According to r2SCAN+rVV10, LaCa2GeN (001) (P4/mmm) has an E_surf of 1.1 J m-2.
According to r2SCAN, from the Fermi surface, the Sc-Mn-Al compound ScMnAl4 (I4/mmm) has an average unscreened plasma frequency of 3.73 eV.
According to HSE06 hybrid DFT, CaTm2Se4 (Pnma) has a density ρ of 6.31 g/cm³ and an energy relative to competing phases of 6 meV atom⁻¹. Experimentally, CaTm2Se4 (rhombohedral CaHo2Se4 type) has a density of 5.93 g/cm³ (X-ray density).
According to r2SCAN meta-GGA, the (001) surface of BaLa2O2 (I4/mmm) has a r2SCAN-calculated hydrogen adsorption energy ΔE_H of -0.85 eV.
At the r2SCAN meta-GGA level, a (001)-oriented surface of CaZrSb (calcium zirconium antimonide) (I4/mmm) shows an E_surf of 0.5 J m-2.
According to r2SCAN meta-GGA, the Fe-Pt-Ag compound Fe3Pt4Ag (P4/mmm) has a formation energy per atom of -0.2 eV/atom.
At the the study of a defect in DD-RSH-CAM (with r2SCAN's lattice and size correction) level, V on Hf's site in monoclinic HfO2 (P21/c) shows a depth of the defect donor level below the conduction band edge (DD-RSH-CAM functional) of 5.42 eV, a DD-RSH-CAM acceptor transition level of the defect relative to the valence band maximum of 2.59 eV and a DD-RSH-CAM energy separation between the deepest defect level and the nearer of the VBM and CBM of 2.59 eV.
At the r2SCAN, of the electrons alone, at long wavelengths level, Zn2AuAlS4 (I-42m) shows a refraction index of 2.465 and a refractive index anisotropy (Δn) of 0.052.
According to r2SCAN meta-GGA, Ti6Sn2N (titanium tin nitride) (P-3m1) has a shear modulus of 43 GPa and a modulus of elasticity in tension of 117 GPa.
According to r2SCAN+U, Cr8AlY7Te8O48 (01-11) (P-1) (remark: may be polar) has an E_surf of 1.3 J m-2.
According to r2SCAN meta-GGA, PrBeN (Cmcm) has a shear modulus of 70 GPa and a modulus of elasticity in tension of 174 GPa.
According to HSE06 hybrid DFT, Ba2BiInSe5 (barium bismuth indium selenide) (Cmc2_1) has a calculated E_g^dir of 2.09 eV and a calculated band gap in the presence of spin-orbit coupling of 1.64 eV. Measurements on it find an optical gap of 1.4 eV (powder, 298 K, diffuse reflectance).
According to the study of a defect (r2SCAN, against HSE06's band edges), interstitial Fe in corundum-type Mg4Ta2O9 (P-3c1) has a ΔE_f of the defect at midgap under optimal growth conditions for its formation of 1.39 eV and an energy to form the interstitial from its elemental reservoir at a mid-gap Fermi level of 1.39 eV.
According to r2SCAN meta-GGA, ordered Cd0.2Zn0.8S (P3m1) has a density ρ of 4.29 g/cm³, an energy relative to competing phases of 23 meV atom⁻¹ and a cohesive energy of 3.10 eV/atom.
According to r2SCAN meta-GGA, AgPS (011) (Pnma) has an E_surf of 0.4 J m-2.
At the r2SCAN+rVV10 level, beta-brass (CuZn) (Pm-3m) (no spin) shows a density ρ of 8.72 g/cm³, a cohesive energy of 3.02 eV/atom and a density of states at the Fermi level of 0.23 per eV per atom. When CuZn (zhanghengite, Pm-3m) is measured, the density is 8.32 g/cm³ (calculated from X-ray cell).
According to DFT (PBEsol), a (101)-oriented surface of CoSi4 (cobalt silicide) (I4/mmm) (treated as non-magnetic) has an E_surf of 1.3 J m-2.
At the DFT (PBEsol) level, the La-Mg-Co compound La2MgCo2 (Cmmm) shows a K_0 of 49 GPa.
According to r2SCAN+rVV10, a (102)-oriented surface of KLaS4 (potassium lanthanum sulfide) (P4/nbm) has an E_surf of 0.6 J m-2.
At the r2SCAN meta-GGA level, phi-AgIn2 (I4/mcm) shows a mean atomic volume of 22 Å³/atom. When it is measured, the volume is 22.17 Å³/atom (diffraction).
According to r2SCAN meta-GGA, the Pd-Cu compound PdCu7 (Fm-3m) has a K_0 of 166 GPa.
At the r2SCAN meta-GGA level, the Nd-Co-Ga compound NdCo2Ga3 (Cmcm) shows a mean atomic volume of 16 Å³/atom.
At the r2SCAN meta-GGA level, ScMgGa2 (P4/mmm) shows a density ρ of 4.83 g/cm³, an energy relative to competing phases of -14 meV atom⁻¹, a cohesive energy of 3.35 eV/atom and a density of states at the Fermi level of 0.27 per eV per atom.
At the the study of a defect (r2SCAN+rVV10, along one configuration coordinate) level, Ti on Ag's site in Ag2HgGeTe3S (Cm) shows a full width at half height of the defect luminescence band at room temperature of 0.22 eV and a HR factor of the defect of 9.3.